First-principles data

Sc<sub>4</sub>SiGe<sub>3</sub> (space group Cm, monoclinic) | r2SCAN | mean distance from the Sc site to its 15 nearest neighbours: 3.219 Å
M-yttrium niobate | CHGNet 0.3.0 (machine-learned potential) | volume: 12.8 Å³ per atom [expt.: volume = 12.36 Å³/atom (diffraction)]
L12 PdCu<sub>3</sub> (space group Pm-3m, cubic), -1% [111] uniaxial strain | LDA (VWN) | density of states within about 0.2 eV of the Fermi level: 0.381 states/eV per atom | mean Fermi velocity: 6.819 10⁵ m/s
RuFeCoGa (space group P4<sub>2</sub>/mmc, tetragonal) | v2-sregTM | calculated band gap: 0.00 eV